Computed values

Task: estimate the HSE06 result for Al3As4Cd4GaS4 [R3m].
Answer: calculated energy band gap 1.91 eV

Task: estimate the SevenNet-l3i5+D3(BJ) (machine-learned potential) result for the neutral Cu interstitial (Cu_i) in Bi3S3SbTe3 [Cm] (pure-element reservoirs, 30-atom supercell).
Answer: defect formation energy 0.75 eV

Q: What does r2SCAN give for Ba8H2OSb4 [I4/mmm]?
A: The length of lattice vector a is 5.214 Å and the lattice parameter c is 37.99 Å.
In the lab, it shows a = 5.153, c = 37.917 Å (X-ray diffraction).

Task: estimate the PBEsol result for Br3K2Tl(0 1 0) surface [Immm] (t_film = 9.8 Å).
Answer: ionization potential (IP) 5.49 eV